According to PBE+D3, (NO2)BrF6 (space group Cm) has a V/N of 16.0 Å^3/atom.
Experiment gives RbAuF4 (I4/mcm) a volume of 18.86 Å³/atom (diffraction). At the DFT (r2SCAN) level, RbAuF4 (space group I4/mcm) shows a V/N of 19.0 Å^3/atom.
At the r2SCAN+U level, KLiNiF₆ (space group No. 216) shows a V/N of 12.7 Å^3/atom.
At the DFT (r2SCAN) level, KCdSb₃O₆ (space group No. 146) shows a V/N of 20.2 Å^3/atom.
According to DFT (r2SCAN), ScCuSn (space group No. 216) has a V/N of 19.8 Å^3/atom.
According to DFT (r2SCAN), Ca₂TlGe₂ (space group No. 127) has a V/N of 25.3 Å^3/atom.
According to DFT (r2SCAN), CaNiAsH (space group P3m1) has a V/N of 14.8 Å^3/atom.
When KAuO2 (Pmmm) is measured, the volume is 15.75 Å³/atom (diffraction). At the DFT (r2SCAN) level, KAuO₂ (space group No. 47) shows a V/N of 16.0 Å^3/atom.
According to DFT (r2SCAN), MgCdSn₂P₄ (space group No. 17) has a V/N of 25.3 Å^3/atom.
Experimentally, TbNbO4 (C2/c) has a volume of 12.99 Å³/atom (296 K, diffraction). At the DFT (r2SCAN) level, M-fergusonite TbNbO₄ shows a V/N of 12.4 Å^3/atom.
At the DFT (r2SCAN) level, ZrAl₄C₄ (space group No. 164) shows a V/N of 11.8 Å^3/atom.
According to r2SCAN+rVV10, SrZnSiTe₄ (space group No. 23) has a V/N of 32.1 Å^3/atom.
According to hybrid DFT (HSE06), Ca₂CdBiAs (space group No. 36) has a V/N of 28.9 Å^3/atom.
At the DFT (r2SCAN) level, ReOs₃Si₃P (space group No. 146) shows a V/N of 13.7 Å^3/atom.
At the DFT (r2SCAN) level, YbNiGeF (space group No. 129) shows a V/N of 15.4 Å^3/atom.
At the DFT (r2SCAN) level, LaCuSi₃ (space group No. 107) shows a V/N of 17.8 Å^3/atom.
Measurements on MgTa2O6 (P42/mnm) find a volume of 11.38 Å³/atom (diffraction). According to PBE0, MgTa₂O₆ (space group No. 162) has a V/N of 11.7 Å^3/atom.
According to DFT (r2SCAN), BaIn2Pb2 (space group I4/mmm) has a V/N of 33.3 Å^3/atom.
According to DFT (r2SCAN), CaLa₃Zn₄Te₂ (space group No. 166) has a V/N of 27.5 Å^3/atom.
Experiment gives CaAl4O7 (C2/c) a volume of 12.40 Å³/atom (diffraction). At the r2SCAN+rVV10 level, CaAl4O7 (space group R-3) shows a V/N of 14.9 Å^3/atom.
According to DFT (r2SCAN), RaGaReN₄ (space group No. 82) has a V/N of 18.9 Å^3/atom.
At the vdW-DF-cx level, TlInCl₂ (space group No. 12) shows a V/N of 28.8 Å^3/atom.
At the DFT (r2SCAN) level, SrCa2Cd2 (space group P4/mbm) shows a V/N of 33.7 Å^3/atom.
At the DFT (r2SCAN) level, Ca₂MgGa₂N₄ (space group No. 8) shows a V/N of 13.5 Å^3/atom.
Measurements on CsPbCl3 (Pm-3m) find a volume of 35.22 Å³/atom (diffraction). At the r2SCAN+rVV10 level, CsPbCl₃ (space group No. 127) shows a V/N of 34.7 Å^3/atom.
According to DFT (r2SCAN), ScIrAl₅ (space group No. 123) has a V/N of 17.0 Å^3/atom.
At the DFT (r2SCAN) level, YFeRuB₂ (space group No. 43) shows a V/N of 13.3 Å^3/atom.
At the hybrid DFT (HSE06) level, ZnGaGeP₃ (space group No. 8) shows a V/N of 20.2 Å^3/atom.
In experiments on YbAg (Pm-3m), the volume is 24.89 Å³/atom (diffraction). At the r2SCAN+rVV10 level, YbAg (space group Pm-3m) shows a V/N of 23.1 Å^3/atom.
According to DFT (r2SCAN), YbNi₂Si₂ (space group No. 139) has a V/N of 14.7 Å^3/atom.
Experiment gives K2O (Fm-3m) a volume of 22.22 Å³/atom (diffraction). According to DFT (r2SCAN), K₂O (space group No. 129) has a V/N of 20.8 Å^3/atom.
At the r2SCAN+rVV10 level, NaGaCl₄ (space group No. 82) shows a V/N of 27.9 Å^3/atom.